Simulation summary

CaCePd2As2 (Pmma) by DFT (r2SCAN) (remark: doubtful: it includes the strain energy of another functional's geometry) -> energy relative to the P-3m1 order -1.481 meV/atom
orthorhombic TaAu₃ (Pmmn, #59), on the lattice of ZrAu3 by hybrid DFT (HSE06) -> calculated band gap 0.00 eV
In5AlP4Bi2 (P3m1) by SevenNet-l3i5 (machine-learned potential) -> formation energy -0.11 eV/atom
monoclinic C₄HN₅ (P2₁/c, #14), +1.5% uniaxial strain along [100] by DD-RSH-CAM -> calculated smallest direct gap 7.085 eV
orthorhombic La₄SbSe₂S (Fmmm, #69) by DFT (PBEsol) -> volume 28.2 Å³/atom
monoclinic Ca₃WO₆ (P2₁/c, #14), +1% biaxial strain in the (100) plane by hybrid DFT (HSE06) -> calculated band gap 4.71 eV [lab value: unstrained Ca3WO6 (P21/c): band gap 3.6 eV (powder, diffuse reflectance)]
tetragonal Nb₈Re (I4/mmm, #139) by DFT (LDA) -> density of states within about 0.2 eV of the Fermi level 1.132 states/eV per atom
C18H8Se4 (P21/c) by r2SCAN+D3(BJ) -> calculated band gap 1.87 eV
monoclinic ZrTa₂WC₄ (C2/m, #12) by SevenNet-l3i5 (machine-learned potential) -> bulk modulus 269 GPa
hexagonal LuIrAl (P-62m, #189) by DFT (r2SCAN) -> formation energy -1.02 eV/atom
rhombohedral COS (R3m, #160) by rVV10 -> shear modulus (Hill average) 4.39 GPa, Young's modulus (Hill average) 11.29 GPa, elastic constant C11 12.96 GPa, elastic constant C12 6.34 GPa, elastic constant C13 1.79 GPa
Cs3RbS2 (P-4m2) by SevenNet-l3i5 (machine-learned potential) -> lowest optical phonon at the zone centre (negative if imaginary) 20.55 cm⁻¹
tetragonal Mg₇MnO₈ (P4/mmm, #123) by hybrid DFT (HSE06) -> calculated band gap 2.32 eV
Be8HfTa3 (Fmmm) by hybrid DFT (HSE06) -> volume 11.7 Å³/atom
tetragonal UPd₂Si₂ (I4/mmm, #139), +2.4% biaxial strain in the (001) plane by LDA+SOC -> magnetic moment 0.00 μB/atom
monoclinic Si₄H₈N₂S₂ (C2/c, #15), -2% biaxial strain in the (100) plane by r2SCAN+rVV10 -> hole mass (harmonic mean over directions) 3.976 m_e, energy relative to the unstrained cell 0.623 meV/atom, mean in-plane stress, positive in tension -0.374 GPa
InMnAu2 (Fm-3m), on the lattice of MgMnAu2 by DFT (PBEsol) -> magnetic moment 0.95 μB/atom
Mn2Zr2CSi2 (I4/mmm) by DFT (r2SCAN) -> calculated band gap 0.00 eV
orthorhombic VMnCoPt (Pmmm, #47) by PBEsol+SOC (remark: doubtful) -> calculated band gap 0.00 eV
cubic Cs₂NaNF₆ (Fm-3m, #225), at 6 GPa by hybrid DFT (HSE06) -> lattice constant a 8.298 Å, density 4.845 g/cm³, mean distance to the nearest neighbour 2.083 Å, shortest distance from Cs to its first shell of neighbours 2.947 Å, longest distance from Cs to its first shell of neighbours 2.947 Å, change in volume -10.75 %
perovskite CdTiO₃ (Pnma, #62), +0.8% uniaxial strain along [001] by PET-OMAD-S (machine-learned potential) -> energy relative to the unstrained cell 0.507 meV/atom, uniaxial stress, positive in tension 1.855 GPa
SrMn2Te3 (P-3m1) by DFT (PBEsol) (remark: not the ground state) -> volume 27.0 Å³/atom
orthorhombic Mg₂AlSi₂ (Immm, #71), +1.6% uniaxial strain along [010] by hybrid DFT (HSE06) -> volume 18.2 Å³/atom
La2SiO5 (C2/c), +3% biaxial strain in the (001) plane by DFT (PBEsol) -> lowest optical phonon at the zone centre (negative if imaginary) 55.30 cm⁻¹, mean electronic relative permittivity 3.562, long-wavelength refractive index (mean over directions) 1.887 [lab value: unstrained La2SiO5 (P21/c): refractive index 1.875 (at 589 nm, greatest principal value)]